Calculated properties

LDA predicts that ilmenite-type SnMnO3 (ε_biax = -2.25% in the (0001) plane) has a maximum local spin moment of 4.715 μB.
HSE06 gives FeTh2S5 in C2/c (ferromagnetic) a magnetic moment of 0.50 Bohr magnetons per atom.
PBEsol predicts that PbSi5N8 in R-3m (ε_biax = +3% in the (0001) plane) has an out-of-plane strain normal to (0001) of -1.138 %.
PBEsol predicts that α-cristobalite SiO2 in P41212 (at 1.5 GPa) has an average volume per atom of 13.5 Å^3/atom. In the lab, SiO2 (P41212) at ambient pressure shows a volume of 14.40 Å³/atom (338 K, diffraction).
r2SCAN gives cubic antiperovskite Na3OBr a calculated min. direct gap of 2.395 eV.
r2SCAN predicts that Fe2Se3O9 in P63/m (-1.5% uniaxial strain along [0001]) (remark: not the ground state; doubtful) has a mh* (harmonic average over directions) of 3.358 mₑ.
PET-OMat-S (machine-learned potential) gives Nb2TaHfN4 in P2/m a G_Hill of 86.42 GPa, a modulus of elasticity (Hill average) of 235.6 GPa, a Voigt-Reuss-Hill Poisson ratio ν_VRH of 0.363, a polycrystalline longitudinal sound velocity of 6.000 km s⁻¹, a polycrystalline transverse sound velocity of 2.780 km s⁻¹ and an elastic Debye temperature θD of 417.1 K.
HSE06 predicts that ordered Na0.5Li0.5S in P63/mmc (ε_biax = +2.25% in the (0001) plane) has a calculated min. direct gap of 2.170 eV.
SevenNet-0 (machine-learned potential) gives Al2CuTi in Imm2 (+3% strain applied along the [010] axis) an average volume per atom of 15.0 Å^3/atom.
PBE gives CuPt-ordered In0.5Al0.5P a calculated bandgap of 1.40 eV. When In0.5Al0.5P (alloy, F-43m) is measured, the smallest direct gap is 2.61 eV (film, 6e+17 carriers per cm³, p-type cladding layer in laser structure, photoreflectance).
GFN1-xTB (tight binding) gives WZ GaAs an average volume per atom of 24.1 Å^3/atom. Experimentally, GaAs (F-43m) has a volume of 22.59 Å³/atom (diffraction).
MACE-MPA-0+D3(BJ) (machine-learned potential) predicts that AlB7P8 in Fmm2 has a softest optical mode frequency at q = 0 (negative if unstable) of -249.7 1/cm.
PET-OMat-S (machine-learned potential) predicts that Bi2FeAlO6 in R3 (remark: not the ground state) has a bulk modulus B0 of 116 GPa.
PBEsol gives ordered NiS0.5Te0.5 in Cm an average volume per atom of 17.2 Å^3/atom.
PET-OMAD-S (machine-learned potential) gives Al6Sb5Bi in P-4m2 (remark: without LO-TO splitting) a highest phonon wavenumber at q = 0 (without LO–TO splitting) of 339 1/cm.
Stillinger-Weber (force field) gives Hg6S3Se2Te in P3m1 an average volume per atom of 27.3 Å^3/atom.
HSE06@PBE gives InKP2S7 in C2 (ε_biax = +1.5% in the (010) plane) a calculated min. direct gap of 3.134 eV.
PBEsol gives Mg3ZnO4 in C2/m a bulk modulus B0 of 167 GPa.
PBEsol predicts that MnCo3 in Pm-3m has a second-order elastic constant C12 of 115.7 GPa, a second-order elastic constant C44 of 225.8 GPa, a maximum local spin moment of 2.076 μB, a Voigt-Reuss-Hill Poisson ratio ν_VRH of 0.155, a polycrystalline longitudinal sound velocity of 6.592 km s⁻¹ and a polycrystalline transverse sound velocity of 4.211 km s⁻¹. Experimentally, Co0.75Mn0.25 (alloy, Fm-3m) has an ordered moment of 0.6 μB (for Co, average moment).
PBE predicts that ε-SnCu3 in Pmmn has a mean density of states in a window of roughly ±0.2 eV centred on EF of 0.269 states/eV per atom.
WC gives ordered Hf0.5Ti0.5WMo in Imm2 (ε_biax = -2% in the (001) plane) an average volume per atom of 17.1 Å^3/atom.
rev-vdW-DF2 gives ordered W0.5Mo0.5Se0.25Te1.75 in P3m1 a calculated bandgap of 0.53 eV.
CHGNet 0.3.0 (machine-learned potential) predicts that WTi3CN3 in P3m1 has an average volume per atom of 10.1 Å^3/atom.
PBE predicts that ordered Ga0.5Al0.5P in R3m (in the unit cell of InAlP2) has a mean nearest-neighbour (NN) spacing of 2.478 angstrom and an average of the 4 shortest interatomic distances from the Ga site of 2.487 angstrom.
LDA gives ordered Zr0.5Ti0.5Cl4 in P2 (ε_biax = +1% in the (001) plane) (remark: doubtful) an electron effective mass m* of 5.31 mₑ.
PBEsol gives ordered Hf0.5Ti0.5Si0.5Ge0.5 in Pmmm an average volume per atom of 16.5 Å^3/atom.
PBE+D3(BJ) gives InTe in C2/m a bulk modulus B0 of 30 GPa. In experiments on InTe (I4/mcm), the bulk modulus is 28.7 GPa (high-pressure diffraction).
r2SCAN predicts that CsCl-type AlCo (remark: without LO-TO splitting) has a highest phonon wavenumber at q = 0 (without LO–TO splitting) of 350 1/cm.
PBE predicts that AlTi2C MAX phase in P63/mmc has an average volume per atom of 14.0 Å^3/atom.
PBE gives InOF in Fddd an average volume per atom of 13.2 Å^3/atom. Experiment gives it a volume of 12.48 Å³/atom (diffraction).
LDA (VWN) gives NiSi in Pmmn (-0.75% strain applied along the [100] axis) a mean density of states in a window of roughly ±0.2 eV centred on EF of 0.274 states/eV per atom and a ⟨vF⟩ of 5.895 10⁵ m/s.
PET-OMAD-S (machine-learned potential) predicts that Cr2InAgO8 in I-4 (ε_biax = +0.8% in the (001) plane) has an E(ε) − E(0) of 0.635 meV per atom and an avg. in-plane stress (+ = tension) of 1.103 GPa.